First-principles data

Ag3In (space group P-6m2) by PBEsol (remark: without LO-TO splitting) => highest zone-center phonon 174 cm⁻¹
Nb10MnRe (space group I4/mmm) by LDA => density of states within about 0.4 eV of the Fermi level 0.917 states/eV per atom
Au2CdSiSeS2Te (space group Cm) by r2SCAN => hole mass (harmonic mean over directions) 0.384 m_e, highest zone-centre vibration of the computed cell 471.8 cm⁻¹, energy of mixing from Au2CdSiS3Te and Au2CdSiSe3Te in the Cm structure 1.327 meV/atom
Hf2Si (space group I4/mcm), -2% uniaxial strain along [110] by PET-MAD-S 1.6 (machine-learned potential) => energy relative to the unstrained cell 5.113 meV/atom, uniaxial stress, positive in tension -4.347 GPa
double perovskite LiLa2NbO6, +3% shear strain between [001] and [010] by PET-OMAD-S+D3(BJ) (machine-learned potential) (remark: without LO-TO splitting) => highest zone-center phonon 681 cm⁻¹
Zr3C2N (space group P-3m1) by optB86b-vdW => volume 12.7 Å³ per atom
AgYScAl (space group F-43m) by SevenNet-0 (machine-learned potential) => volume 22.2 Å³ per atom
ZrTiAs (space group I4/mmm), at 10 GPa by r2SCAN => lowest optical phonon at the zone centre (negative if imaginary) 126.5 cm⁻¹
MgHg3S2Te2 (space group R3m), -2% biaxial strain in the (0001) plane by PBEsol (remark: without LO-TO splitting) => highest zone-center phonon 285 cm⁻¹
Pb2Hg2STe3 (space group R3m) by LDA (remark: doubtful: it includes the strain energy of another functional's geometry) => formation energy -0.08 eV per atom
ScAlCO (space group P63mc), -0.8% uniaxial strain along [1-100] by PBEsol => volume 11.5 Å³ per atom; vs experimental value: unstrained ScAlCO (R-3m): volume 11.55 Å³/atom (293 K, diffraction)
Hg3Se2Te (space group Imm2) by PBEsol => formation energy -0.18 eV per atom
La3PS2 (space group C2/m) by PBEsol => density of states within about 0.4 eV of the Fermi level 0.452 states/eV per atom, highest zone-centre vibration of the computed cell 271.9 cm⁻¹
AgCd2InS4 (space group I-42m), -3% biaxial strain in the (001) plane by DD-r2SCANH => computed band gap 2.13 eV
MgCd3S4 (space group R3m) by r2SCAN+D4 => computed band gap 1.88 eV
TlCu3S2 (space group P-3m1), on the lattice of KCu3S2 by HLE16 => computed band gap 2.65 eV